Calculated properties

Ni
functional: DFT-r2SCAN
elastic constant C12: 173.7 GPa
elastic constant C44: 147.8 GPa
largest spin moment on one atom: 0.797 μB
Poisson's ratio (Hill average): 0.287
longitudinal speed of sound in a polycrystal: 6.282 km/s
transverse speed of sound in a polycrystal: 3.433 km/s
experiment: C12 = 147.3 GPa (single crystal, 293 K, adiabatic), C44 = 123.5 GPa (fcc, single crystal, 300 K), ordered moment = 0.6 μB (for Ni, reduced to saturation at 0 K), Poisson's ratio = 0.312 (polycrystal, 293 K, soft), longitudinal speed of sound = 5.85 km/s, transverse speed of sound = 3 km/s (isotropic)